Task: estimate the HSE06 result for tetragonal La₂Pd₂PBiO₂ (space group #99) (under 2.5 GPa).
Answer: DOS within ~0.2 eV of EF 0.339 states/eV per atom

Q: What does revTPSS give for hexagonal cobalt silicide Co₂Si (space group #189)?
A: The DOS within ~0.2 eV of EF is 0.603 states/eV per atom, the spin polarization near the Fermi level is -40.76 % and the largest atomic spin magnetic moment is 1.181 Bohr magnetons.

Task: estimate the vdW-DF3-opt2 result for B1 InSe (+1.5% (001) biaxial strain).
Answer: DOS within ~0.2 eV of EF 0.493 states/eV per atom and Fermi velocity averaged over the Fermi surface 8.213 10⁵ m/s

Q: What does SCAN give for trigonal Pt₂TaSSe₅ (space group #156)?
A: The DOS within ~0.2 eV of EF is 0.238 states/eV per atom.

Q: What does HSE06 give for cubic intermetallic ScRhPdCd (space group #216) (in the ScRhNiCd lattice)?
A: The DOS within ~0.2 eV of EF is 0.437 states/eV per atom and the Fermi velocity averaged over the Fermi surface is 4.506 10⁵ m/s.

Q: What does LDA+SOC give for tetragonal strontium ruthenium phosphide SrRuP (space group #129) (-2.4% (001) biaxial strain)?
A: The DOS within ~0.2 eV of EF is 0.521 states/eV per atom.

Task: estimate the TASK result for hexagonal lanthanum nitride LaN (space group #194) (in the YN lattice).
Answer: DOS within ~0.2 eV of EF 0.104 states/eV per atom

Q: What does r²SCAN+D3(BJ)-ATM give for monoclinic W₂TaCN₂ (space group #8)?
A: The DOS within ~0.2 eV of EF is 0.301 states/eV per atom, the direction-averaged Drude plasma frequency is 4.546 eV and the directionally averaged resistivity–mean free path product is 12.59 10⁻¹⁶ Ω m².

Q: What does vdW-DF-cx give for tetragonal intermetallic AuRhCu₂ (space group #123)?
A: The DOS within ~0.2 eV of EF is 0.756 states/eV per atom and the Fermi velocity averaged over the Fermi surface is 3.428 10⁵ m/s.

Q: What does BLYP give for tetragonal intermetallic FeNiZn₂ (space group #123)?
A: The DOS within ~0.2 eV of EF is 0.573 states/eV per atom, the Fermi velocity averaged over the Fermi surface is 4.032 10⁵ m/s, the spin polarization near the Fermi level is -40.98 % and the largest atomic spin magnetic moment is 2.409 Bohr magnetons.

Q: What does LDA give for tetragonal silver nickel vanadium sulfide AgNi₂VS₄ (space group #111) (-1.2% [110] uniaxial strain)?
A: The DOS within ~0.2 eV of EF is 0.788 states/eV per atom, the spin polarization near the Fermi level is -52.50 % and the largest atomic spin magnetic moment is 0.537 Bohr magnetons.

Task: estimate the r2SCAN result for L12 TiPt3 (space group Pm-3m) (at 4 GPa).
Answer: DOS within ~0.2 eV of EF 0.351 states/eV per atom and Fermi velocity averaged over the Fermi surface 2.876 10⁵ m/s

Q: What does rVV10 give for 1T-PtSe₂ (space group #164) (+1.5% strain along [11-20], no Poisson relaxation)?
A: The DOS within ~0.2 eV of EF is 0.270 states/eV per atom, the Fermi velocity averaged over the Fermi surface is 3.893 10⁵ m/s, the E_strained − E_unstrained is 2.382 meV atom⁻¹ and the uniaxial tensile stress (negative in compression) is 2.323 GPa.

Task: estimate the r2SCAN result for tetragonal intermetallic MgNb₂Rh₃ (space group #123).
Answer: DOS within ~0.2 eV of EF 0.839 states/eV per atom, direction-averaged Drude plasma frequency 5.823 eV, basal-plane Drude plasma energy ħω_p 6.136 eV, c-axis unscreened plasma energy 5.139 eV, directionally averaged resistivity–mean free path product 7.878 10⁻¹⁶ Ω m² and in-plane ρλ product 7.021 10⁻¹⁶ Ω m²

Experimentally, Sr2Cr3As2O2 (I4/mmm) has an ordered moment of 3.1 μB (for Cr, 4 K, neutron powder diffraction).
Q: What does PBEsol give for Sr2Cr3As2O2 (space group I-4m2)?
A: The DOS within ~0.2 eV of EF is 0.491 states/eV per atom, the spin polarization near the Fermi level is 44.27 % and the largest atomic spin magnetic moment is 2.701 Bohr magnetons.

Q: What does HSE12s give for orthorhombic intermetallic La₄PtIn₃ (space group #25)?
A: The DOS within ~0.2 eV of EF is 0.711 states/eV per atom.